First-principles data

When Zr2As (P4/nmm, #129) is calculated with r2SCAN+rVV10, the volume is 19.7 Å³/atom.
When Ba2As (I4/mmm) (-1.5% biaxial strain in the (100) plane) is calculated with MACE-MPA-0 (machine-learned potential), the volume is 38.1 Å³/atom. Experiment gives unstrained Ba2As (I4/mmm) a volume of 38.07 Å³/atom (diffraction).
When Cd2ZnSeTe2 (I-4m2) is calculated with PBEsol, the volume is 30.0 Å³/atom.
When K4Ta3NbO12 (Im-3m, #229) is calculated with SevenNet-0 (machine-learned potential), the volume is 13.2 Å³/atom.
We ran HSE03 on CaAuC2 (Amm2, #38) and found that its volume is 15.3 Å³/atom.
When CdP2 (P63/mmc) is calculated with MACE-MPA-0 (machine-learned potential) (remark: doubtful: it relaxed to a cell whose proportions differ from the given one's by over 8%), the volume is 26.2 Å³/atom. Experiment gives CdP2 (Pna21) a volume of 23.07 Å³/atom (diffraction).
We ran PBEsol on ZrIrPtNi (Pmmm, #47) and found that its volume is 14.7 Å³/atom.
When Li4AgCl5 (R-3m, #166) is calculated with PBEsol, the volume is 17.1 Å³/atom.
We ran PBEsol+D3(BJ)+SOC on InGaAl2P2Sb2 (P2, #3) and found that its volume is 24.8 Å³/atom.
We ran SevenNet-l3i5 (machine-learned potential) on rutile GeO2 (P42/mnm) (+1.6% uniaxial strain along [001]) and found that its volume is 9.8 Å³/atom. Measurements on unstrained GeO2 (P42/mnm) find a volume of 9.21 Å³/atom (diffraction).
When ZrCuIn (P63mc, #186) is calculated with r2SCAN+SOC, the volume is 19.0 Å³/atom.
When Ta2CuAl3 (R-3m, #166) is calculated with rVV10, the volume is 15.3 Å³/atom.
We ran HSE06 on NiWS4 (P2/c, #13) and found that its volume is 16.1 Å³/atom.
When TaPd2 (Immm, #71) (under biaxial strain of +1.2% in the (001) plane) is calculated with r2SCAN, the volume is 15.7 Å³/atom. As measured, unstrained TaPd2 (Immm) has a volume of 15.36 Å³/atom (diffraction).
When Ni4N (Pm-3m) (-1.6% biaxial strain in the (001) plane) is calculated with OFR2, the volume is 9.8 Å³/atom.
We ran PBEsol on NbCoMo4 (Cmmm, #65) and found that its volume is 14.9 Å³/atom.